Calculated properties

6H-Ba<sub>4</sub>Ta<sub>2</sub>O<sub>9</sub> (P6<sub>3</sub>/m, No. 176) by r²SCAN -> length of lattice vector a 6.099 Å, cell length c 16.52 Å [expt.: a = 6.189, c = 16.128 Å (diffraction)]